Calculated properties

Calculations on Ba1 F6 Ir1 (No. 148) with DFT-r2SCAN yield a √⟨u²⟩ per Cartesian component for Ba at 298 K of 0.101 Å, a √⟨u²⟩ per Cartesian component for Ir at 298 K of 0.086 Å and a √⟨u²⟩ per Cartesian component for F at 298 K of 0.124 Å. Calculations on Cu3 Nb1 S2 Se2 (No. 35) (at 300 kelvin) with DFT-r2SCAN yield a size of cubic forces relative to harmonic forces in per cent for classical thermal motion of 19, a percent 4-phonon contribution to τ⁻¹ of heat-carrying phonons of 11 and a Wigner coherence term as a percentage of total κL of 1. With r2SCAN+U and HSE06, we obtain for F6 Ge1 Ni1 (No. 148) a position of the strongest infrared absorption band of 601 cm⁻¹, an intensity of the strongest IR band of 744 km/mol, a total intensity of the IR-active modes of 2031 km/mol and a frequency of the highest polar LO mode of 699 cm⁻¹. In the lab, I2 O5 (P21/c) shows a density of 5.08 g/cm³ and a formation enthalpy of -158.1 kJ/mol. With DFT-r2SCAN, we obtain for I2 O5 (No. 14) an energy above hull (E_hull) of 0.0 meV per atom, a cohesive energy per atom of 2.61 eV per atom, a calculated density of 5.04 g/cm^3 and a formation energy per atom including spin-orbit coupling of -0.203 eV per atom. With DFT-r2SCAN, we obtain for TmP5 (P21/m) an rms displacement of Tm along the a axis at 298 K of 0.085 Å, a root-mean-square displacement of thulium atoms along b at 298 K of 0.075 Å, an rms displacement of Tm along c at 298 K of 0.074 Å, an rms displacement of P along the a axis at 298 K of 0.083 Å, a root-mean-square displacement of phosphorus atoms along b at 298 K of 0.079 Å and an rms displacement of P along c at 298 K of 0.080 Å. With r2SCAN and r2SCAN+rVV10, we obtain for F2 O1 Te1 (No. 4) (remark: signs depend on the cell's orientation) an electro-optic tensor element r41 of -0.81 pm/V and an electro-optic tensor element r61 of 0.18 pm/V. Calculations on Sr3ScRhO6 (R-3c) with DFT-r2SCAN yield an electronic contribution to the dielectric constant of 4.50, an ε_ionic of 8.74, a refraction index of 2.12, a birefringence of 0.243, an electronic zero-frequency reflectivity R(0) of 0.129 and an electronic polarisability of 19.2 Å³ per formula unit. Calculations on Cd1 Li2 S4 Si1 (No. 31) with DFT-r2SCAN yield a dω_max/dP of 7.1 cm-1/GPa, a Gruneisen parameter of the highest phonon mode of 0.57, a lowest mode Grüneisen constant from 50 cm-1 upwards of -1.1 and a bulk modulus B of 44 GPa.